Experiment gives bulk Cd0.5Zn0.5Se (alloy, F-43m) a band gap of 2.1 eV (experimental value quoted from Adachi's 2009 compilation). Calculations on the (11-20) surface plane of rhombohedral ordered Cd0.5Zn0.5Se in R3m, No. 160 (6.2 Å thick film) with HSE yield a computed direct band gap of 2.585 eV. Calculations on S on the As site (SAs) (site 2 of 3) in monoclinic ordered InAs0.375Sb0.625 in Cm, No. 8 (1-in-9 replacement) with r2SCAN+D3(BJ)-ATM (remark: doubtful) yield a substitution energy E_sub of -0.24 eV. Measurements on Ca3GeO (Imma) find an optical gap of 0.8 eV (from a Tauc plot for a direct gap, at room temperature, by diffuse reflectance, on a pressed powder). With HSE, we obtain for S on the O site (SO) in cubic antiperovskite Ca3GeO in Pm-3m, No. 221 (1-in-8 replacement) a computed widest band gap in the vicinity of the Fermi level of 0.535 eV and a computed HOMO-LUMO gap of 0.535 eV. Calculations on BaCaAsP in P3m1 with HSE12 yield an energy of mixing ΔE_mix (reference states: BaCaAs2 and BaCaP2, both in space group P-6m2) of 9.245 meV per atom. With GGA-PBEsol, we obtain for a (11-20) surface slab of Ag-Al compound Ag3Al (slab thickness of about 9 Å) a lattice constant a of 5.005 angstrom, a length of lattice vector b of 9.033 angstrom, an average nearest-neighbor distance of 2.695 angstrom and an out-of-plane distance between the outermost atoms of 7.173 angstrom. With optB88-vdW, we obtain for the (110) surface plane of orthorhombic Hf3SiN in Cmcm, No. 63 (12.9 Å thick film) (remark: doubtful: it includes the strain energy of another functional's geometry) an E_surf of 2.52 J/m^2. Calculations on PuRu in Pm-3m with PBEsol+SOC (remark: doubtful) yield a D(E) averaged from about 0.2 eV below to about 0.2 eV above EF of 2.424 states/eV per atom, a maximum atom-resolved spin moment of 4.208 μ_B and a largest magnitude of the atomic orbital moment μL of 1.840 μ_B. Calculations on S substituting for O (4-fold site) in CaIrO3 in Cmcm (1 in 18) with mBEEF (remark: doubtful: it includes the strain energy of another functional's geometry) yield a substitution energy E_sub of 3.43 eV. Calculations on the (110) surface plane of tetragonal Sc-Zr-Zn compound ScZrZn2 in P4/mmm, No. 123 (6.9 Å thick film) with r²SCAN yield an average nearest-neighbor distance of 2.824 angstrom, a distance between the top and bottom atomic planes of the slab of 4.963 angstrom and a minimum nearest-neighbour distance of 2.775 angstrom. Calculations on the (001) surface plane of orthorhombic cesium bromodiiodide in Pnma, No. 62 (14.5 Å thick film) with r2SCAN+D4 yield a CBM depth below vacuum of 4.00 eV. With PET-MAD-S 1.6 (machine-learned potential), we obtain for rhombohedral Ag-Cu-Al compound AgCu3Al3 in R3m, No. 160 a lowest ω_opt(Γ) (< 0 if imaginary) of 53.03 cm^-1. Calculations on the (100) surface plane of orthorhombic Co-Cu compound Co2Cu5 in Immm, No. 71 (3.7 Å thick film) with r²SCAN yield an average nearest-neighbor distance of 2.372 angstrom, a distance between the top and bottom atomic planes of the slab of 2.411 angstrom and a minimum nearest-neighbour distance of 2.099 angstrom. With HSE, we obtain for Cu4SiGeTe6 in Cm a computed bandgap energy of 0.00 eV. With MACE-MPA-0 (machine-learned potential), we obtain for orthorhombic ordered Ta0.25Nb0.75W in Pmmm, No. 47 a formation enthalpy of -0.06 eV/atom. Calculations on cubic V-Mn-Co compound VMn2Co in Fm-3m, No. 225 with MS-PBEl (remark: doubtful) yield a D(E) averaged from about 0.2 eV below to about 0.2 eV above EF of 0.525 states/eV per atom, a Fermi-surface average of vF of 2.400 10⁵ m/s, a spin polarisation near the Fermi level of 33.32 % and a maximum atom-resolved spin moment of 2.892 μ_B. With GGA-PBEsol, we obtain for a neutral Ga interstitial (Ga_i) in trigonal Ga4Al2NP5 in P3m1, No. 156 (36-atom host supercell) (remark: doubtful: a reported test of magnetic order or of stability may not show what is said of it) a maximum change in position of a host atom of 1.639 angstrom.